| Compound | Symmetry | System | Functional | Remark | Atomic volume [A^3/atom] | measured |
|---|---|---|---|---|---|---|
| rhombohedral K4NiP2 | R-3m | - | r²SCAN | not the ground state | 32.9 | - |
| cubic LaAlO3 | Pm-3m | - | PET-OMat-S (machine-learned potential) | - | 11.1 | volume 11.08 Å³/atom (diffraction) |
| orthorhombic Ru3Al2Si | Cmmm | +1.5% isotropic strain within the (100) plane | MACE-MPA-0 (machine-learned potential) | - | 13.5 | - |
| rhombohedral KRhSe2 | R-3m | +1% [0001] uniaxial strain | PET-OMAD-S (machine-learned potential) | - | 22.2 | - |
| monoclinic NiAgSn2 | P21/m | - | HSE | - | 19.2 | - |
| ScRh4Al3 | Pmmm | - | GGA-PBEsol | - | 14.0 | - |
| Cs2PbF6 | Fm-3m | - | GGA-PBEsol | - | 21.9 | - |
| magnesiochromite (magnesium chromite) | - | - | GGA-PBEsol | not the ground state | 10.3 | volume 10.33 Å³/atom (diffraction) |